Formula; Space group; System; Functional; Remark; Enthalpy of formation [eV per atom]; experimental value
Pt4SiGe3; Pm; -; WC; doubtful: it includes the strain energy of another functional's geometry; -0.55; -
orthorhombic Mn₂InB₂ (manganese indium boride); Cmmm; -; PBEsol; -; -0.24; -
triclinic ordered TiBr₁.₅Cl₂.₅; P1; -; vdW-DF-cx; -; -1.78; -
orthorhombic germanium monosulfide; Pnma; 2D sheet, 1 layer; MACE-MPA-0 (machine-learned potential); doubtful: it includes the strain energy of another functional's geometry; -0.24; -
monoclinic ordered Sn₀.₃Ge₀.₇; Cm; -; SevenNet-l3i5 (machine-learned potential); -; 0.03; -
B20 RhGe; P213; -; PBEsol; -; -0.56; RhGe (Pnma): formation enthalpy -113.8 kJ/mol (direct synthesis calorimetry)
orthorhombic ordered Hg₀.₄Zn₀.₆S₀.₈Se₀.₂; Imm2; -; LDA; -; -0.62; -
tetragonal Ga₂Al₂PN₃; I-42m; -; PW91; doubtful: it includes the strain energy of another functional's geometry; -0.76; -
CdZnCl4; C2/m; sheet, 1 layer; MACE-MPA-0+D3(BJ) (machine-learned potential); -; -1.22; -
monoclinic Sb₂S₃ (antimony trisulfide); C2/m; -; PBE+D3(BJ); -; -0.34; Sb2S3 (Pnma): formation enthalpy -151.7 kJ/mol (298 K, EMF of concentration cells)
Cd3ZnO4; C2/m; -; r2SCAN; -; -1.29; -
tetragonal V₂CO₂; I-4m2; -; LDA; doubtful: it includes the strain energy of another functional's geometry; -1.41; -
rhombohedral Sb₂Se₂Te; R-3m; 2D sheet, 1 layer; SevenNet-l3i5+D3(BJ) (machine-learned potential); -; -0.13; -
TlBiS2; R-3m; -; PBEsol; -; -0.43; -
monoclinic InGa₅N₆ (indium gallium nitride); Pm; -; PET-MAD-S 1.6 (machine-learned potential); -; -0.54; -
orthorhombic ScNbB₂ (scandium niobium boride); Pmn2₁; -; PET-MAD-S 1.6 (machine-learned potential); -; -0.77; -